DFT results

Within DFT-PBEsol, AuReO4 (I-4) is found to have a volume of 19.8 Å³ per atom.

InBiTa2O8 (P-1) (+1.6% biaxial strain in the (001) plane, other dimensions held) was studied in MACE-MPA-0 (machine-learned potential), where its lowest optical phonon at the zone centre (negative if imaginary) equals 46.96 cm⁻¹.

Within r2SCAN+D3(BJ), KHIBr (P63mc) is found to have a mean electronic relative permittivity of 2.522, a long-wavelength refractive index (mean over directions) of 1.588 and a birefringence (extraordinary less ordinary index) of 0.301.

hexagonal diamond Si (#194) (strained +3% in shear between [1-100] and [0001]) was studied in SCC-DFTB (tight binding) (remark: without LO-TO splitting), where its highest zone-center phonon frequency equals 509 cm⁻¹. As measured, unstrained Si (4-layer polytype, P63/mmc) has a highest zone-centre phonon of 516 cm⁻¹ (powder, Raman at room temperature).